Compound & Symmetry & System & Theory & Remark & Result & experiment \\
\hline
TaInS2 & P-6m2 & - & DFT-r2SCAN & - & product of resistivity and electron mean free path in the ab plane 18.28 10⁻¹⁶ Ω m²; c-axis resistivity scaling figure of merit (ρ$_{0λ}$) 37.46 10⁻¹⁶ Ω m² & - \\
BiAlF$_{6}$ & R$\bar{3}$ & - & vdW-DF3-opt2 & doubtful: it relaxed to a cell whose proportions differ from the given one's by over 8% & lowest Γ-point phonon frequency excluding acoustic modes (imaginary reported as negative) 113.8 cm⁻¹ & - \\
K2PbSeSO8 & R3m & - & WC & - & calculated VBM–CBM gap 3.9 eV & - \\
Fr$_{2}$CuAgTiS$_{4}$ & C222 & uniaxially strained by +1% along [010] & DFT-r2SCAN & without LO-TO splitting & highest-frequency Γ mode without LO–TO splitting 419 cm⁻¹ & - \\
LaAgCdP$_{2}$ & P3m1 & keeping the LaAgCdAs$_{2}$ lattice & DFT (LDA) & - & calculated VBM–CBM gap 0.4 eV & - \\
Hf2Zr3Zn & P4/mmm & - & DFT-PBEsol & - & stiffness matrix element C33 125.2 GPa; stiffness matrix element C44 69.29 GPa; Drude plasma energy ħω_p averaged over directions 4.382 eV; intraband plasma frequency ω$_{p}$ (E ∥ ab) 4.786 eV; Drude plasma energy ħω_p along the c axis 3.437 eV; (ρλ)_avg over directions 9.520 10⁻¹⁶ Ω m² & - \\
Nb6NiPt & Pm-3 & - & DFT-HSE06 & - & isotropic Poisson ratio (VRH) 0.301; longitudinal acoustic velocity (polycrystalline average) 5.810 km s⁻¹; transverse acoustic velocity v$_{T}$ in polycrystalline form 3.099 km s⁻¹; Debye temperature from elastic constants 403.7 K & - \\
Mg6GaAl & Amm2 & - & DFT-HSE06 & - & formation energy from the elements 0.0 eV atom⁻¹ & - \\
chalcopyrite CGSe & I$\bar{4}$2d & - & DFT (LDA) & - & atomic volume 21 Å^3/atom & volume = 21.76 Å³/atom (293 K, diffraction) \\
Sc3VO4Cl4 & Fmm2 & - & MACE-MPA-0+D3(BJ) (machine-learned potential) & without LO-TO splitting & highest-frequency Γ mode without LO–TO splitting 631 cm⁻¹ & - \\
AlSiS$_{3}$ & C2/m & - & rVV10 & - & directional harmonic mean hole mass ⟨1/m$_{h}$*⟩⁻¹ 0.866 m_0; G$_{VRH}$ 17.41 GPa; modulus of elasticity (Hill average) 43.29 GPa; highest phonon frequency at q = 0 for the cell used in the calculation 546.7 cm⁻¹; isotropic Poisson ratio (VRH) 0.243 & - \\
InGaAl3N5 & R3m & - & PET-MAD-S 1.6 (machine-learned potential) & without LO-TO splitting & highest-frequency Γ mode without LO–TO splitting 830 cm⁻¹ & - \\
MgAg$_{2}$TiS$_{4}$ & I$\bar{4}$2m & - & DFT (LDA) & - & formation energy from the elements -0.9 eV atom⁻¹ & - \\
AgNi$_{4}$Sn & F$\bar{4}$3m & - & DFT-r2SCAN & - & atomic volume 13 Å^3/atom & - \\
MgFeO$_{2}$ & P4/mmm & - & MACE-MPA-0 (machine-learned potential) & - & lowest Γ-point phonon frequency excluding acoustic modes (imaginary reported as negative) 136.6 cm⁻¹ & - \\
CaFe2Al3 & P4/mmm & - & rev-vdW-DF2 & - & density of states within about 0.2 eV of the Fermi energy 0.932 states/eV per atom; spin polarization near E$_{F}$ -55.86 %; maximum site-projected spin moment 0.543 μB & - \\